{"compound": "Hf3Cu4Ga4", "space_group": "Immm", "method": "r2SCAN meta-GGA", "density [g/cm³]": 10.49, "energy above the lowest-energy combination of other phases [meV per atom]": 4, "cohesive energy (E_coh) [eV atom⁻¹]": 4.61, "electronic DOS g(EF) [per eV per atom]": 0.29}
{"compound": "La2SbH3", "space_group": "C2/m", "method": "r2SCAN meta-GGA", "shear modulus G [GPa]": 34, "E [GPa]": 87}
{"compound": "ilmenite cadmium metastannate", "method": "HSE06 hybrid DFT", "computed E_gap [eV]": 2.83, "observed": "band gap = 3.07 eV (ilmenite)"}
{"compound": "BaAl2Se4", "space_group": "Cccm", "method": "an estimate of Ce³⁺'s light (PBEsol ΔSCF and a learned potential's force constants, scaled to measurement)", "est. Ce(III) 5d-to-4f transition energy in emission [eV]": 3.16}
{"compound": "Sr2Bi2O5", "space_group": "Pnma", "method": "r2SCAN meta-GGA", "density [g/cm³]": 6.55, "energy above the lowest-energy combination of other phases [meV per atom]": -26, "cohesive energy (E_coh) [eV atom⁻¹]": 4.61, "observed": "Sr2Bi2O5 (phase not stated): density = 6.628 g/cm³ (from XRD lattice parameters)"}
{"compound": "Ta5Ge2As", "space_group": "I4/mcm", "system": "(101) facet", "method": "r2SCAN meta-GGA", "work function Φ [eV]": 4.32}
{"compound": "FeCoSn4", "space_group": "I422", "method": "r2SCAN meta-GGA", "density [g/cm³]": 8.58, "energy above the lowest-energy combination of other phases [meV per atom]": 213, "cohesive energy (E_coh) [eV atom⁻¹]": 3.60, "electronic DOS g(EF) [per eV per atom]": 0.43}
{"compound": "Cd2MnTe3", "space_group": "P3m1", "method": "r2SCAN+rVV10", "ΔEf [eV atom⁻¹]": -0.52}
{"compound": "Zr4PS5", "space_group": "C2/m", "method": "r2SCAN meta-GGA", "K0 [GPa]": 76}
{"compound": "NbNi15Si24", "space_group": "P3m1", "system": "(10-11) facet, no spin", "method": "r2SCAN meta-GGA", "surface energy σ [J/m2]": 1.59}
{"compound": "SrMg2Bi2", "space_group": "P-3m1", "system": "interstitial H", "method": "the study of a defect (r2SCAN, against HSE06's band edges)", "defect formation energy for a midgap Fermi level, minimized over the allowed atomic chemical potentials [eV]": 1.43}
{"compound": "La3Sn4", "space_group": "Cmcm", "system": "(010) facet, another cut", "method": "r2SCAN meta-GGA", "surface energy σ [J/m2]": 0.73}
{"compound": "Pd4PbGeAs2", "space_group": "Imm2", "method": "r2SCAN+rVV10", "K0 [GPa]": 125}
{"compound": "Sr6Ga5N", "space_group": "R-3c", "system": "(10-14) surface", "method": "RPBE", "nitrogen adsorption energy calculated with the RPBE functional [eV]": -0.42}
{"compound": "LaGeSe3", "space_group": "P21/c", "system": "(110) facet", "method": "r2SCAN meta-GGA", "surface energy σ [J/m2]": 0.40}
{"compound": "yttrium carbodiimide", "space_group": "R-3c", "method": "r2SCAN meta-GGA", "average volume per atom [A^3/atom]": 16.2}
{"compound": "lead hafnate", "space_group": "R-3", "method": "HSE06 hybrid DFT", "computed E_gap [eV]": 3.90, "observed": "PbHfO3 (perovskite, Pbam): band gap = 3.4 eV (optical measurement)"}
{"compound": "Zr7O11N2", "space_group": "P1", "method": "G₀W₀@r2SCAN (with r2SCAN's spin-orbit coupling added)", "computed spin-orbit-corrected G0W0 minimum direct gap [eV]": 4.84, "computed Eg,dir − Eg (G0W0+SOC) [eV]": 0.04}
{"compound": "TlIn7(AsF6)8", "space_group": "R-3", "method": "r2SCAN meta-GGA", "density [g/cm³]": 4.32, "energy above the lowest-energy combination of other phases [meV per atom]": 249, "cohesive energy (E_coh) [eV atom⁻¹]": 3.54}
{"compound": "HfTa3N6", "space_group": "P21/m", "system": "(10-1) facet", "method": "r2SCAN meta-GGA", "surface energy σ [J/m2]": 1.47}
{"compound": "U2GaAl3", "space_group": "R-3m", "system": "(02-21) facet", "method": "r2SCAN meta-GGA", "surface energy σ [J/m2]": 1.38}
{"compound": "inverse spinel NFO", "space_group": "P4122", "system": "(110) facet", "method": "r2SCAN+U+rVV10", "remark": "may be polar", "surface energy σ [J/m2]": 1.88}
{"compound": "strontium hexaboride", "space_group": "Pm-3m", "method": "r2SCAN meta-GGA", "ΔEf [eV atom⁻¹]": -0.53, "observed": "formation enthalpy = -50.4 kcal/mol (298 K)"}
{"compound": "Ca2AuSi3", "space_group": "Fmmm", "method": "r2SCAN meta-GGA", "shear modulus G [GPa]": 55, "E [GPa]": 132}
{"compound": "calcite-type scandium borate", "space_group": "R-3c", "method": "r2SCAN+rVV10", "single-particle level of the hole polaron measured from the VBM [eV]": 1.91, "hole self-trapping energy [eV]": 0.709}
{"compound": "Pb8BiIn15O40", "space_group": "Cm", "system": "(010) facet", "method": "r2SCAN meta-GGA", "surface energy σ [J/m2]": 0.77}
{"compound": "Y2GaSn", "space_group": "P21/m", "method": "r2SCAN+rVV10", "γ (most stable face and termination) [J/m2]": 1.02, "Φ (lowest-energy face, lowest-energy termination) [eV]": 2.84}
{"compound": "hexagonal perovskite Ba3MgIr2O9", "system": "(11-20) facet", "method": "r2SCAN meta-GGA", "surface energy σ [J/m2]": 0.92}
{"compound": "Ti3BeP2", "space_group": "Pnma", "system": "(013) facet", "method": "r2SCAN+rVV10", "surface energy σ [J/m2]": 1.99}
{"compound": "NiAs-type PtSb", "space_group": "P63/mmc", "system": "(10-11) surface", "method": "r2SCAN meta-GGA", "surface energy σ [J/m2]": 0.70}
{"compound": "Ca4ZrN4", "space_group": "P-1", "method": "HSE06 hybrid DFT", "computed minimum direct band gap [eV]": 2.26, "computed E_gap with SO coupling [eV]": 2.16, "density [g/cm³]": 3.35, "energy above the lowest-energy combination of other phases [meV per atom]": -10}
{"compound": "AgZnGaSe3", "space_group": "I-42d", "method": "r2SCAN+rVV10", "magnetic moment per atom [μB/atom]": 0.00}